Simulation summary

Q: What does PET-OMat-S (machine-learned potential) give for MnAl3 (P4_2/mnm, #136) ((001) plane strained biaxially by -0.8%)?
A: The energy relative to the unstrained cell is 0.844 meV/atom and the mean in-plane stress, positive in tension is -1.044 GPa.

Task: estimate the SOGGA result for TaRuCoAl (Pmmm, #47) (lattice fixed to that of TaRuCoCu).
Answer: density of states within about 0.2 eV of the Fermi level 0.568 states/eV per atom, mean Fermi velocity 3.896 10⁵ m/s and largest spin moment on one atom 0.000 μB

Q: What does DFT (r2SCAN) give for CuAlS2 (R3m)?
A: The median energy of the optical transitions is 6.334 eV.

Q: What does hybrid DFT (HSE06) give for BiNbO4 (Cmc2_1, #36)?
A: The lattice constant a is 3.892 Å, the lattice constant b is 15.15 Å, the lattice constant c is 5.659 Å, the density is 7.282 g/cm³, the mean distance to the nearest neighbour is 2.000 Å and the shortest distance from Bi to its first shell of neighbours is 2.236 Å.
When BiNbO4 (phase not stated) is measured, the density is 7.297 g/cm³ (from XRD lattice parameters).

Task: estimate the SevenNet-l3i5 (machine-learned potential) result for V5Al2C3 (R-3m).
Answer: shear modulus (Hill average) 64.63 GPa, Young's modulus (Hill average) 172.1 GPa, elastic constant C11 259.7 GPa, elastic constant C12 124.0 GPa, elastic constant C13 130.2 GPa and elastic constant C33 246.7 GPa

Q: What does DFT (r2SCAN) give for MoAsP (Pca2_1, #29) ((001) plane strained biaxially by +2%)?
A: The density of states within about 0.4 eV of the Fermi level is 0.246 states/eV per atom, the energy relative to the unstrained cell is 12.76 meV/atom and the mean in-plane stress, positive in tension is 6.234 GPa.

Task: estimate the DFT (LDA) result for NbCu2 (Immm, #71) (remark: without LO-TO splitting).
Answer: highest zone-center phonon 249 cm-1

Q: What does DFT (r2SCAN) give for SnSi5C6 (R3, #146) (-1% uniaxial deformation along [0001])?
A: The hole mass (harmonic mean over directions) is 0.596 m_e, the energy relative to the unstrained cell is 1.799 meV/atom and the uniaxial stress, positive in tension is -5.082 GPa.

Task: estimate the hybrid DFT (HSE06) result for ordered YIn0.5Ga0.5 (P4/mmm, #123) (remark: doubtful: it relaxed to a cell whose proportions differ from the given one's by over 8%).
Answer: computed band gap 0.00 eV

Q: What does PET-OMAD-S (machine-learned potential) give for PtZn8 (I4/mmm)?
A: The bulk modulus is 106 GPa.

Q: What does DFT (LDA) give for Cu3NiTe4 (P-43m, #215)?
A: The density of states within about 0.2 eV of the Fermi level is 0.614 states/eV per atom.

Q: What does revTPSS give for Y2TiIrSi2 (P-4m2, #115) (lattice fixed to that of Y2TiCoSi2)?
A: The density of states within about 0.2 eV of the Fermi level is 1.111 states/eV per atom.

Task: estimate the HSE12s result for La2Pt2Pd2P3 (I-4m2, #119).
Answer: volume 18.7 Å³/atom

Q: What does r2SCAN+D4 give for C10H4Br2N4S4 (P2_1/c, #14) (at 2 gigapascals)?
A: The volume is 13.4 Å³/atom.
As measured, C10H4Br2N4S4 (P21/c) at ambient pressure has a volume of 15.41 Å³/atom (296 K, diffraction).

Q: What does hybrid DFT (HSE06) give for Ru5Co2Ni5 (C2/m)?
A: The magnetic moment is 1.00 μB/atom.

Task: estimate the DFT (LDA) result for a 2D form of ordered Sn0.5Ge0.5Bi2Se4 (isotropic in-plane strain of +1%).
Answer: computed band gap 0.00 eV

Task: estimate the PET-OMat-S (machine-learned potential) result for chalcopyrite MgGeP2 ((001) plane strained biaxially by +1%).
Answer: volume 22.7 Å³/atom

Q: What does hybrid DFT (HSE06) give for δ-VPO5?
A: The computed smallest direct gap is 3.418 eV and the hole mass (harmonic mean over directions) is 4.298 m_e.

Q: What does DFT (r2SCAN) give for SiTe2 (Pa-3, #205) (+1.6% uniaxial deformation along [111])?
A: The volume is 26.3 Å³/atom.

Q: What does DFT (PBEsol) give for CoNi5Cu4 (P4/mmm, #123)?
A: The volume is 10.7 Å³/atom.

Task: estimate the DFT (LDA) result for NiIr3Ga4 (Im-3m).
Answer: density of states within about 0.2 eV of the Fermi level 0.572 states/eV per atom

Q: What does DFT (PBEsol) give for Fe3Co4Si (I4/mmm)?
A: The density of states within about 0.2 eV of the Fermi level is 0.793 states/eV per atom, the spin polarisation near the Fermi level is -49.50 %, the largest spin moment on one atom is 2.677 μB, the magnetocrystalline anisotropy (positive for an easy axis) is -0.018 meV/atom, the magnetocrystalline anisotropy per volume (positive for an easy axis) is -0.274 MJ/m³ and the orbital moment of the most magnetic element is 0.054 μB.

Task: estimate the rigid-ion Morse (force field) result for Sc2GeO5 (C2/c).
Answer: volume 12.7 Å³/atom
As measured, it has a volume of 12.69 Å³/atom (diffraction).

Q: What does TM give for LiMgLa2Ir2Si4 (C222)?
A: The density of states within about 0.2 eV of the Fermi level is 0.605 states/eV per atom.

Q: What does DFT (r2SCAN) give for MnPtNi2 (P4/mmm, #123)?
A: The elastic constant C13 is 155.0 GPa, the elastic constant C33 is 270.8 GPa, the elastic constant C44 is 137.0 GPa, the largest spin moment on one atom is 3.804 μB, the orbital moment of the most magnetic element is 0.026 μB and the Poisson's ratio (Hill average) is 0.285.

Q: What does DFT (PBEsol) give for Fe2S3 (P21/m)?
A: The shortest distance from Fe to another atom is 2.182 Å.

Q: What does DFT (r2SCAN) give for Li2SnSTe2 (P3m1, #156)?
A: The lowest optical phonon at the zone centre (negative if imaginary) is 32.95 cm⁻¹.

Q: What does DFT (r2SCAN) give for In4SbAs3Si4S4 (R3m, #160)?
A: The volume is 25.0 Å³/atom.

Task: estimate the DFT (r2SCAN) result for TaRu5Si4 (P4/mmm).
Answer: lattice constant a 2.912 Å, lattice constant c 15.31 Å, density 10.21 g/cm³ and mean distance to the nearest neighbour 2.515 Å

Task: estimate the DFT (PBEsol) result for Nb3VAs4Te4 (C2, #5) (at 4 gigapascals).
Answer: density of states within about 0.4 eV of the Fermi level 0.741 states/eV per atom and largest spin moment on one atom 0.000 μB

Task: estimate the DFT (PBEsol) result for Ba2CoKN (P4/mmm, #123).
Answer: lowest optical phonon at the zone centre (negative if imaginary) -38.53 cm⁻¹

Task: estimate the DFT (r2SCAN) result for ordered Mg0.75Cd0.25S (P-43m, #215).
Answer: formation energy -1.44 eV/atom